Au$_{3}$Ta$_{6}$VO$_{19}$ [P6$_{3}$/m]
functional: r2SCAN+rVV10
V/N: 11.7 A^3/atom

ordered Zr$_{4.5}$Ti$_{0.5}$In [Pmmm]
functional: PBEsol
V/N: 21.4 A^3/atom

Sc$_{2}$ZrN$_{3}$ [C2/m]
functional: r2SCAN
V/N: 11.6 A^3/atom

YSnGe [Cmcm]
functional: r2SCAN+rVV10
V/N: 23.5 A^3/atom

PtSnSe [P2$_{1}$3]
functional: r2SCAN
V/N: 21.0 A^3/atom

carbon [Fd-3m]
functional: r2SCAN+rVV10
V/N: 5.6 A^3/atom
measured: volume 5.67 Å³/atom (323 K, diffraction)

Sc$_{5}$MgZn$_{6}$ [Immm]
functional: r2SCAN
V/N: 18.2 A^3/atom

Y3IrGa3 [C2/m]
functional: r2SCAN
V/N: 21.9 A^3/atom

Sn$_{5}$S$_{6}$ [C2/m]
functional: r2SCAN+rVV10
V/N: 25.9 A^3/atom

TiRuSi [Cm], spin-restricted
functional: r2SCAN
V/N: 14.1 A^3/atom
measured: TiRuSi (Ima2): volume 14.16 Å³/atom (diffraction)

Fe$_{2}$CoAl [F-43m]
functional: r2SCAN
V/N: 11.7 A^3/atom

Y$_{3}$GaTe$_{2}$ [C2/m]
functional: r2SCAN
V/N: 28.6 A^3/atom

hcp Li [P63/mmc]
functional: r2SCAN
V/N: 21.0 A^3/atom
measured: volume 21.34 Å³/atom (78 K, diffraction)

RhCd$_{2}$Pb [Fm-3m]
functional: r2SCAN
V/N: 20.6 A^3/atom

CrRuP [Pnma]
functional: r2SCAN
V/N: 13.3 A^3/atom

BaMg$_{2}$O$_{3}$ [Cmc2$_{1}$]
functional: r2SCAN
V/N: 15.1 A^3/atom

TaMn$_{2}$Pd$_{9}$ [P4/mmm]
functional: r2SCAN
V/N: 15.0 A^3/atom

La$_{2}$FeRhSi$_{2}$ [P-4m2]
functional: r2SCAN
V/N: 21.0 A^3/atom

CaIn$_{2}$P$_{2}$ [P6$_{3}$/mmc]
functional: HSE06
V/N: 24.8 A^3/atom
measured: volume 24.39 Å³/atom (90 K, diffraction)

ScMoO$_{4}$ [P2/c]
functional: r2SCAN
V/N: 11.2 A^3/atom

Zr$_{6}$FeBi$_{2}$ [P-62m]
functional: r2SCAN
V/N: 22.3 A^3/atom

AgGa(SO4)2 [C2/m]
functional: HSE06
V/N: 13.2 A^3/atom

Zr$_{4}$C$_{3}$ [C2/m]
functional: r2SCAN
V/N: 14.9 A^3/atom

Cu$_{2}$HgSiTeS$_{3}$ [Cm]
functional: HSE06
V/N: 21.6 A^3/atom

La$_{2}$Al$_{2}$Ge$_{3}$ [C2/m]
functional: r2SCAN
V/N: 23.9 A^3/atom

Zn$_{2}$AlO$_{2}$N [Cmc2$_{1}$]
functional: HSE06
V/N: 11.3 A^3/atom

EuB$_{2}$S$_{4}$ [P2$_{1}$/c]
functional: r2SCAN
V/N: 18.5 A^3/atom
measured: volume 18.42 Å³/atom (diffraction)

CdBr [R-3m]
functional: HSE06
V/N: 34.8 A^3/atom

CaCuV2O7 [P2/c]
functional: r2SCAN+U
V/N: 13.8 A^3/atom
measured: volume 13.67 Å³/atom (diffraction)

low-temperature lithium arsenate
functional: r2SCANh
V/N: 10.3 A^3/atom

ytterbium(II) fluoride [Fm-3m]
functional: r2SCAN
V/N: 14.2 A^3/atom

Bi4InSe7 [P-3m1]
functional: r2SCAN+rVV10
V/N: 28.4 A^3/atom